DFT results

PBE gives cubic GeSb in F4̄3m (remark: doubtful) a ΔE relative to the B1 phase of 143.6 meV per atom.
PET-OMat-S (machine-learned potential) predicts that rhombohedral Al₂PBi in R3m has a bulk elastic modulus of 52 GPa.
SevenNet-0 (machine-learned potential) predicts that TaNbP2 in P-3m1 has a bulk elastic modulus of 167 GPa.
PBEsol gives Ni2InBi in Immm (remark: doubtful) a ΔEf of 0.25 eV/atom.
PET-OMat-S (machine-learned potential) predicts that monoclinic Co₄B₃ in C2/c (+0.5% axial strain in the [001] direction) has an atomic volume of 8.3 Å³ per atom.
SevenNet-l3i5 (machine-learned potential) predicts that tetragonal NiPtGe in I4̄m2 (-0.75% equibiaxial strain in (001)) has a strain energy of 0.212 meV per atom and an avg. in-plane stress (+ = tension) of -0.322 GPa.
PBE gives cubic Sr₂SbPO₆ in Fm3̄m an atomic volume of 12.7 Å³ per atom.
PBEsol predicts that Ba2LaCu3O7 in Pmmm (-0.8% biaxial strain in the (001) plane) has a longest O–neighbour distance in the first coordination sphere of 1.958 angstrom and an out-of-plane strain normal to (001) of 0.671 %.
r2SCAN gives orthorhombic Sc₂Se₃ in Pnma a longest Sc–neighbour distance in the first coordination sphere of 2.856 angstrom.
LDA predicts that Mg6SeTe5 in Cmmm (+2.4% biaxial strain in the (001) plane) has an atomic volume of 25.9 Å³ per atom.
PET-OMat-S (machine-learned potential) gives orthorhombic Ni₃Pd₂CoFe₂ in Pmm2 a ΔEf of -0.04 eV/atom.
PET-MAD-S 1.6 (machine-learned potential) predicts that paraelectric NbLiO₃ (+1% equibiaxial strain in (0001)) has an atomic volume of 10.7 Å³ per atom. Experimentally, unstrained NbLiO3 (R-3c) has a volume of 10.29 Å³/atom (diffraction).
PBEsol predicts that trigonal Zn₅Cd₂MgS₈ in P3m1 (cell parameters taken from MgCd₂Zn₅Se₈) has a computed smallest valence-to-conduction band gap at the same k-point of 1.049 eV.
PBEsol predicts that SrRuO3 in Imma (+3% biaxial strain in the (001) plane, other dimensions held) has a computed electronic band gap of 0.00 eV. Experiment gives unstrained SrRuO3 (Pnma) a band gap of 0 eV (a metal, no gap).
PBE gives Sn2GeSi in R3m (+1.2% biaxial strain in the (0001) plane) a strain energy of 2.822 meV per atom and an avg. in-plane stress (+ = tension) of 1.249 GPa.
r2SCAN predicts that monoclinic AlInCu₂O₄ in C2/m has a conduction-band effective mass of 0.54 m_0.